Calculated properties

Crystal & Symmetry & Case & Functional & Result & measured \\
\hline
fluorite-type PtSn$_{2}$ & Fm$\bar{3}$m & - & DFT (PBEsol) & mean atomic volume 22 Å^3/atom & volume 22.25 Å³/atom (diffraction) \\
Y2TiMoO8 & I-4 & - & DFT (r2SCAN) & formation energy from the elements -3.3 eV per atom & - \\
Tl3PS3 & R3m & - & MS0 & effective mass of electrons 0.42 m₀ & - \\
InGa3AsSb3 & Cm & at 3 GPa & PET-MAD-S 1.6 (machine-learned potential) & mean atomic volume 22 Å^3/atom & - \\
KRb3Sr4Bi2As2 & Imm2 & - & PET-OMat-S (machine-learned potential) & mean atomic volume 45 Å^3/atom & - \\
SrH$_{2}$PbO$_{2}$BrCl & Cm & - & MS0 & mean atomic volume 19 Å^3/atom & - \\
Hf$_{3}$Sc$_{3}$Ru$_{4}$Ga$_{2}$ & I4/mmm & - & PET-OMat-S (machine-learned potential) & Hill-averaged shear modulus G$_{H}$ 71.73 GPa; polycrystalline Young's modulus (Hill) 181.9 GPa; Γ-point frequency of the computational cell's topmost phonon branch 272.7 cm⁻¹; formation energy referenced to the P4/mmm phases of Sc$_{3}$Ru$_{2}$Ga and Hf$_{3}$Ru$_{2}$Ga -47.02 meV atom⁻¹; Poisson's ratio from the Hill-averaged bulk and shear moduli 0.268; longitudinal wave velocity of the polycrystalline aggregate 4.853 km s⁻¹ & - \\
BiSbO3 & Pna21 & - & SevenNet-l3i5 (machine-learned potential) & formation energy from the elements -1.3 eV per atom & - \\